When Mn$_2$MgSe$_3$ (#63) is calculated with BLYP, the maximum local spin moment is 4.092 μB.
We ran DFT-PBEsol on zincospiroffite (Zn$_2$Te$_3$O$_8$) (under biaxial strain of +3% in the (001) plane, other dimensions fixed) (remark: doubtful) and found that its hole conductivity effective mass (directional harmonic mean) is 3.261 m_0.
We ran DFT-PBE on MoVTaSi$_6$ (#3) and found that its D(E) averaged from about 0.2 eV below to about 0.2 eV above E$_F$ is 0.404 states/eV per atom.
When monoclinic MnSb$_2$S$_4$ (#12) (under biaxial strain of +1.5% in the (001) plane, other dimensions fixed) is calculated with HSEsol, the theoretical bandgap energy is 1.62 eV. As measured, unstrained MnSb2S4 (phase not stated) has a band gap of 1.0 eV (600 to 750 K, thermal gap, electrical conductivity).
We ran DFT-PBEsol on ScTaO4 (P-4m2) (at 5 GPa) and found that its V/N is 10.2 Å³/atom.
When AgGaS2 (Pmn21) is calculated with PET-OMAD-S (machine-learned potential), the energy difference ΔE with respect to the I$\bar{4}$2d ordered configuration is 93.41 meV atom⁻¹.
When ordered HfSn$_{0.5}$Ge$_{0.5}$O$_4$ (#71) is calculated with DFT-PBE, the m$_e$* is 0.32 m_0.
When c-Na$_3$SbS$_4$ is calculated with PET-OMat-S (machine-learned potential), the V/N is 23.8 Å³/atom. As measured, Na3SbS4 (P-421c) has a volume of 23.39 Å³/atom (diffraction).
When a sheet of Bi2Te3 is calculated with revTPSS, the EA is 4.37 eV.
We ran DFT-PBEsol on Mn2Pt2GaBi (R3m) (spins ferromagnetic) and found that its V/N is 19.0 Å³/atom.
When TaSi$_2$C$_3$ (#8) is calculated with rSCAN, the D(E) averaged from about 0.4 eV below to about 0.4 eV above E$_F$ is 0.240 states/eV per atom.
We ran DFT (LDA) on NdLaH$_6$ (#166) and found that its maximum local spin moment is 3.146 μB.